First-principles data

Calculations on ordered Hf0.25Zr0.75O2 (Pmmm, orthorhombic) (pressure: 6 GPa) with PBE yield a longest distance from O to its first shell of neighbours of 2.193 Å and a change in volume of -2.335 %.

Calculations on infinite-layer CaCoO2 (P4/mmm, tetragonal) with HSE06 yield a largest spin moment on one atom of 2.422 μB.

With PBEsol, we obtain for Zn2Sc3AlO8 (R-3m) a mean electron effective mass of 0.38 electron masses.

With RPBE, we obtain for NaTl-type LiGa a formation energy of -0.30 eV per atom. As measured, LiGa (Fd-3m) has a formation enthalpy of -69 kJ/mol (by direct reaction calorimetry).

Calculations on the manganese zinc telluride Mn2ZnTe3 (P-3m1, trigonal) (-0.5% strain applied along the [0001] axis) with LDA yield a volume of 20.9 Å³ per atom.

With PET-OMAD-S (machine-learned potential), we obtain for the niobium vanadium carbide NbVC2 (R3m, rhombohedral) (remark: without LO-TO splitting) a highest zone-center phonon frequency of 645 cm⁻¹.

With MACE-MPA-0 (machine-learned potential), we obtain for the niobium phosphide NbP (P-6m2, hexagonal) a lowest optical phonon at the zone centre (negative if imaginary) of 236.1 cm⁻¹.

Calculations on the tungsten molybdenum rhenium selenide W2MoReSe8 (Pm, monoclinic) with optB88-vdW yield a volume of 21.8 Å³ per atom.

Calculations on the lead strontium zirconium oxide PbSrZr2O6 (Fm-3m, cubic) with MACE-MPA-0 (machine-learned potential) yield a shear modulus (Hill average) of 81.75 GPa, a Young's modulus (Hill average) of 209.3 GPa, an elastic constant C11 of 307.0 GPa, an elastic constant C12 of 84.91 GPa, an elastic constant C44 of 66.48 GPa and a Poisson's ratio (Hill average) of 0.281.

Calculations on wurtzite GaSb with r2SCAN yield a computed smallest direct gap of 0.381 eV. When GaSb (P63mc) is measured, the band gap is 0.84 eV (nanostructure, monochromated valence EELS onset).

With HSE06@PBE, we obtain for Si2GeN4 (P21/m, monoclinic) (biaxially strained by +2.4% in the (100) plane, cell otherwise fixed) a computed smallest direct gap of 4.814 eV.

Calculations on SiC (R-3m) (+1.6% uniaxial strain along [11-20], other dimensions held) with GLLB-SC yield a computed band gap of 0.90 eV. Experiment gives unstrained SiC (8-layer polytype, P63mc) a band gap of 2.8 eV (optical).

Calculations on rhombohedral BaTiO3 with PET-OMat-S+D3(BJ) (machine-learned potential) (remark: without LO-TO splitting) yield a highest zone-center phonon frequency of 528 cm⁻¹. As measured, it has a highest zone-centre phonon of 522 cm⁻¹ (single crystal, Raman scattering).

With LDA, we obtain for a two-dimensional crystal of ordered ReS0.5Se1.5 (remark: doubtful) a work function of 4.39 eV.

Calculations on SiO2 (C2/c, monoclinic) (-2.25% isotropic strain within the (001) plane) with PBE yield a lattice constant a of 8.751 Å, a lattice constant b of 4.887 Å, a density of 2.243 g/cm³, a mean distance to the nearest neighbour of 1.630 Å, a shortest distance from O to its first shell of neighbours of 1.624 Å and a longest distance from O to its first shell of neighbours of 1.638 Å. As measured, unstrained SiO2 (hexagonal quartz-like) has a density of 2.65 g/cm³.

Calculations on Hf2SnGeO8 (Cmmm) (+1% biaxial strain in the (001) plane, other dimensions held) with PBEsol yield a hole mass (harmonic mean over directions) of 1.763 m_e, an energy relative to the unstrained cell of 2.881 meV/atom and a mean in-plane stress, positive in tension of 4.357 GPa.

Calculations on ZnHgSTe (Pmm2, orthorhombic) (+1.5% shear deformation between [100] and [001]) with PET-OMat-S+D3(BJ) (machine-learned potential) yield a lowest optical phonon at the zone centre (negative if imaginary) of 26.91 cm⁻¹.

With PBEsol, we obtain for intermetallic Fe7Co5Ni2 (P2/m, monoclinic) (-1% strain applied along the [001] axis) a longest distance from Ni to its first shell of neighbours of 2.806 Å and a mean transverse strain of 0.441 %.

Calculations on MnTe (P63/mmc) (-1.5% biaxial strain in the (0001) plane) with PBEsol yield a net magnetic moment of 0.00 μB per atom.

Calculations on intermetallic NiCu7In4 (P-3m1, trigonal) with r2SCAN yield a lattice constant a of 4.315 Å, a lattice constant c of 10.85 Å, a density of 9.136 g/cm³ and a mean distance to the nearest neighbour of 2.627 Å.

Calculations on TiO2 (Fd-3m) with GFN1-xTB (tight binding) yield a volume of 21.2 Å³ per atom. Measurements on TiO2 (P42/mnm) find a volume of 10.38 Å³/atom (diffraction).

With MACE-MPA-0 (machine-learned potential), we obtain for TaNb3As2P2 (Cm, monoclinic) a lowest optical phonon at the zone centre (negative if imaginary) of 108.6 cm⁻¹.

With PBE, we obtain for a two-dimensional crystal of aluminum chloride AlCl3 (ε_biax = -1% in plane) (remark: doubtful) a mean electron effective mass of 1.57 electron masses.

With PW91, we obtain for LiAgP2S6 (C2, monoclinic) (-0.5% isotropic strain within the (010) plane) a mean electron effective mass of 1.70 electron masses.

With PBEsol, we obtain for AgGaOS (R3m) a volume of 14.1 Å³ per atom.

With HSE06@PBE, we obtain for KLiH2Te2 (Pm) (-1.6% uniaxial strain along [001]) a computed band gap of 3.09 eV.

Calculations on the hafnium zirconium titanium nitride HfZr2Ti3N6 (Cm, monoclinic) with SCAN (remark: doubtful: it includes the strain energy of another functional's geometry) yield a formation energy of -1.95 eV per atom.

Calculations on intermetallic MnFePd3Ni3 (P4mm, tetragonal) (biaxially strained by -1.5% in the (001) plane, cell otherwise fixed) with LDA yield a density of states within about 0.2 eV of the Fermi level of 0.740 states/eV per atom, a spin polarisation near the Fermi level of -26.97 % and a largest spin moment on one atom of 3.430 μB.

With HSEsol, we obtain for As2GaAlN4 (P3m1, trigonal) (lattice fixed to that of In2GaAlN4) a computed band gap of 0.00 eV.

Calculations on the lithium lead hydride LiPbH3 (Pm-3m, cubic) (lattice fixed to that of LiBaH3) with LAK yield a bulk modulus of 23 GPa.

With r2SCAN, we obtain for Cd4ZnS3Se2 (R3m, rhombohedral) (+0.8% isotropic strain within the (0001) plane) a volume of 25.8 Å³ per atom.

With PBE+D3(BJ), we obtain for NbMoSe3S (P3m1, trigonal) (+1.5% isotropic strain within the (0001) plane) a volume of 20.3 Å³ per atom.